Simulation summary

A 2D sheet of CoIrCl6 was studied in TPSS, where its calculated bandgap equals 1.13 eV.
Within SevenNet-l3i5+D3(BJ) (machine-learned potential), HfZr2TiO8 (I-42m) (+1.5% strain applied along the [100] axis) is found to have an atomic volume of 11.2 A^3/atom.
Within DFT-LDA, LiIr6P4 (P-6m2) (in the unit cell of LiCo6P4) is found to have a DOS within ~0.4 eV of EF of 0.259 states/eV per atom.
HfNbTiO6 (P3m1) was studied in DFT-LDA, where its DOS within ~0.2 eV of EF equals 0.480 states/eV per atom, its spin polarization near the Fermi level equals 76.46 % and its highest spin magnetic moment among all atomic sites equals 0.319 μB.
Within RPBE, a sheet of Pt3SeS5 (remark: doubtful) is found to have an ionization potential (IP) of 6.10 eV.
Within DFT-LDA, PtGeO2 (P4mm) (remark: doubtful: it includes the strain energy of another functional's geometry) is found to have an E_form of -0.76 eV/atom.
Within PET-MAD-S 1.6 (machine-learned potential), simple cubic Ge is found to have an atomic volume of 19.1 A^3/atom. Measurements on Ge (Fd-3m) find a volume of 22.64 Å³/atom (298 K, diffraction).
Within DFT (r2SCAN), HfMo2N3 (Cm) is found to have a DOS within ~0.4 eV of EF of 0.268 states/eV per atom and a total energy minus that of the C2/m configuration in which 33% of pairs are unlike of -37.24 meV atom⁻¹.
Within PET-MAD-S 1.6 (machine-learned potential), CsRbAgInBr6 (F-43m) is found to have an atomic volume of 33.4 A^3/atom.
CoPtB (Ima2) was studied in DFT (PBEsol), where its atomic volume equals 10.3 A^3/atom.
ZrNb2N3 (Immm) (+2.4% (100) biaxial strain) was studied in DFT (PBE), where its DOS within ~0.2 eV of EF equals 0.392 states/eV per atom, its energy relative to the unstrained structure equals 21.03 meV atom⁻¹ and its average of the two in-plane principal stresses (tension taken as positive) equals 12.27 GPa.
Within PBEsol+D3(BJ), zincblende AlP (F-43m) (remark: without LO-TO splitting) is found to have a maximum zone-center phonon frequency (no LO-TO splitting) of 447 1/cm. Experiment gives it a zone-centre TO phonon of 54.5 meV (zincblende).
Within PW91, K5AgS3 (P-62m) is found to have an atomic volume of 33.4 A^3/atom.
Ga2InN3 (I4/mmm) was studied in PET-OMAD-S (machine-learned potential), where its atomic volume equals 10.6 A^3/atom.
K6PAs (P-6m2) was studied in PET-OMat-S (machine-learned potential), where its atomic volume equals 37.4 A^3/atom.
Within MACE-MPA-0 (machine-learned potential), B2 GaRu is found to have an E_form of -0.30 eV/atom. Measurements on GaRu (Pm-3m) find a formation enthalpy of -70.8 kJ/mol (powder, high-temperature direct synthesis calorimetry).
Within DFT-LDA, Cd3Sc2SiO8 (Cm) is found to have a mean bond length between the Sc site and its 5 nearest neighbours of 2.006 Å.
Within SevenNet-0 (machine-learned potential), LiBiTi2O6 (R3) (+2% (0001) biaxial strain) is found to have an energy relative to the unstrained structure of 6.605 meV atom⁻¹ and an average of the two in-plane principal stresses (tension taken as positive) of 4.407 GPa.
Within DFT (PBE), Cd3S2Se (P3m1) is found to have an atomic volume of 27.1 A^3/atom.
Within DFT (PBE), B5N2P3 (Imm2) is found to have a calculated bandgap of 0.60 eV.
A sheet of MoWTe4 (+1.5% biaxial strain in its plane) was studied in PET-MAD-S 1.6 (machine-learned potential), where its lowest zone-center optical phonon frequency (negative if imaginary) equals 66.76 1/cm.
Within SevenNet-l3i5 (machine-learned potential), SrZnOTe (Cmcm) is found to have a G_VRH of 22.38 GPa, an aggregate Young's modulus Y (VRH) of 57.88 GPa, a Hill-averaged Poisson ratio of 0.293, a longitudinal sound speed in the polycrystalline material of 3.734 km s⁻¹, a transverse elastic wave velocity in the polycrystal of 2.021 km s⁻¹ and a Debye characteristic temperature from elastic data of 237.9 K.
HfMoS5 (Pm) was studied in DFT (PBE), where its E_form equals -0.57 eV/atom.
Al2SbAs (P-4m2) was studied in DFT (PBEsol), where its electron effective mass m* equals 0.13 m₀.